Calculated properties

When 9R perovskite barium metasilicate (uniaxially strained by -3% along [1-100]) is calculated with rigid-ion Morse (force field), the volume is 12.2 A^3/atom. When trigonal Lu3As2Bi (P-3m1) is calculated with MACE-MPA-0 (machine-learned potential), the modulus of rigidity (Hill average) is 40.24 GPa, the Young's modulus (Voigt–Reuss–Hill average) is 101.1 GPa, the elastic modulus C11 is 113.1 GPa, the elastic modulus C12 is 35.90 GPa, the elastic modulus C13 is 53.23 GPa and the elastic modulus C33 is 114.6 GPa. When ScNbO4 (Cmc21) (+1.6% biaxial strain in the (001) plane) is calculated with hybrid DFT (HSE06), the calculated energy gap is 4.41 eV. Measurements on ScNbO4 (P2/c) find an optical gap of 4.8 eV (from a fit with excitons, not a Tauc plot, at room temperature, by diffuse reflectance, on a powder). We ran DFT (r2SCAN) on hexagonal NiInSe2 (P-6m2) (remark: doubtful) and found that its average DOS within approximately ±0.4 eV of the Fermi level is 0.731 states/eV per atom. We ran SevenNet-l3i5 (machine-learned potential) on tetragonal Co2YSiP (I4mm) (remark: without LO-TO splitting) and found that its highest-frequency Γ mode without LO–TO splitting is 360 cm^-1. We ran r2SCAN+rVV10 on rhombohedral Cu3Na2KP2 (R-3m) and found that its E_form is -0.42 eV/atom. We ran PET-OMat-S (machine-learned potential) on orthorhombic CuNb4 (Fmmm) and found that its lowest optical phonon frequency at Γ (imaginary shown as negative) is 66.19 cm^-1. We ran HISS+SOC on tetragonal NbTaTi2N4 (I4/mmm) and found that its calculated energy gap is 0.00 eV. We ran r2SCAN+D3(BJ) on gamma-InSe (R3m) (+1.2% biaxial strain in the (0001) plane) and found that its lowest optical phonon frequency at Γ (imaginary shown as negative) is 40.58 cm^-1. We ran DFT-PBEsol on tetragonal Mg2Na2PAs (P4mm) and found that its calculated minimum vertical band gap is 1.271 eV. When β-germanium(II) telluride is calculated with rVV10, the highest Gamma-point phonon wavenumber of the calculated cell is 77.40 cm^-1. We ran DFT-PBEsol on cubic InNiPdTi (F-43m) and found that its volume is 15.0 A^3/atom. When orthorhombic Ru4La2SiGe3N2 (Amm2) is calculated with BEEF-vdW, the E_form is -0.54 eV/atom. When monoclinic TiSn2S6 (C2/m) is calculated with HISS+SOC, the calculated minimum vertical band gap is 1.656 eV. We ran MACE-MPA-0 (machine-learned potential) on orthorhombic CuRhTi4 (Cmmm) and found that its volume is 15.3 A^3/atom. When cubic Ba2AlTaO6 (barium aluminum tantalate) (Fm-3m) (at 5 GPa) is calculated with DFT-PBEsol, the lowest optical phonon frequency at Γ (imaginary shown as negative) is 141.3 cm^-1, the direction-averaged lattice contribution to the thermal conductivity at 300 K is 11.83 W/(m K) and the direction-averaged lattice contribution to the thermal conductivity at 300 K with every element isotopically pure is 11.89 W/(m K).